DFT results

1. Ti$_3$ZrC$_3$ in Cmcm, orthorhombic: r2SCAN density of states within about 0.4 eV of the Fermi level 0.406 states/eV per atom, shear modulus (Hill average) 137.0 GPa, Young's modulus (Hill average) 335.8 GPa, Poisson's ratio (Hill average) 0.225, longitudinal speed of sound in a polycrystal 8.586 km/s, transverse speed of sound in a polycrystal 5.114 km/s
2. triclinic copper(II) tungstate, under an applied pressure of 6 GPa: vdW-DF3-opt2 density of states within about 0.4 eV of the Fermi level 0.565 states/eV per atom
3. Ta$_2$Ir$_5$RuGe$_4$ in I4/mmm, tetragonal, at the lattice parameters of Ta$_2$Ir$_5$RuSi$_4$: HSE06 (remark: doubtful) density of states within about 0.4 eV of the Fermi level 0.255 states/eV per atom
4. Ni2AlIn in Pmma, +3.6% shear strain between [010] and [100]: PBEsol density of states within about 0.4 eV of the Fermi level 0.470 states/eV per atom, energy relative to the unstrained cell 3.131 meV/atom, shear stress 1.858 GPa
5. TaVIr$_{10}$ in Imm2, orthorhombic, biaxial ε$_∥$ = +2.4%, (001) plane: r2SCAN density of states within about 0.4 eV of the Fermi level 0.881 states/eV per atom, energy relative to the unstrained cell 31.23 meV/atom, mean in-plane stress, positive in tension 13.82 GPa
6. Ge$_3$Sc$_2$Se$_3$Te$_3$ in R3m, rhombohedral, under an applied pressure of 4 GPa: r2SCAN+rVV10 density of states within about 0.4 eV of the Fermi level 0.216 states/eV per atom
7. Ti$_3$MoMn$_4$ in Fmmm, orthorhombic: r2SCAN density of states within about 0.4 eV of the Fermi level 0.642 states/eV per atom, spin polarisation near the Fermi level -53.66 %, largest spin moment on one atom 0.824 μB
8. Ge$_5$S$_4$Se$_6$ in P3m1, trigonal: rev-vdW-DF2 density of states within about 0.4 eV of the Fermi level 0.287 states/eV per atom
9. Ru$_5$Al$_6$ in Immm, orthorhombic: r2SCAN density of states within about 0.4 eV of the Fermi level 0.674 states/eV per atom
10. CrSb$_2$ (chromium diantimonide) in Pnn2, orthorhombic: LDA density of states within about 0.4 eV of the Fermi level 0.421 states/eV per atom, largest spin moment on one atom 2.911 μB; vs measured: CrSb2 (marcasite, Pnnm): ordered moment 1.94 μB (for Cr, neutron diffraction)
11. PdAg$_2$Cu$_3$Sn$_6$ in P3m1, trigonal: PBEsol density of states within about 0.4 eV of the Fermi level 0.360 states/eV per atom
12. PtNi$_6$AgAl$_8$ in Cmmm, orthorhombic: optB88-vdW density of states within about 0.4 eV of the Fermi level 0.369 states/eV per atom